Volume: theory against experiment

rock-salt NbC
- calculated, PBE0: 11.03 Å³/atom
- calculated, HSE06 hybrid DFT: 11.03 Å³/atom
- calculated, r2SCAN meta-GGA: 11.25 Å³/atom
- calculated, OFR2: 11.16 Å³/atom
- calculated, DFT (PBE): 11.26 Å³/atom
- lab: 11.16 Å³/atom (diffraction)

Cs4Mn2PdF12 (I41/amd)
- calculated, r²SCAN+U: 18.53 Å³/atom
- lab: 18.65 Å³/atom (diffraction)

NiAsSe (P213)
- calculated, DFT (PBE): 16.93 Å³/atom
- calculated, DFT-LDA: 15.74 Å³/atom
- calculated, PET-OMat-S (machine-learned potential): 16.85 Å³/atom
- calculated, DFT (PBEsol): 16.1 Å³/atom
- calculated, r2SCAN meta-GGA: 16.62 Å³/atom
- lab: 16.66 Å³/atom (diffraction)

C9H9N5O (P-1)
- calculated, r²SCAN+rVV10: 9.06 Å³/atom
- lab: 9.43 Å³/atom (100 K, diffraction)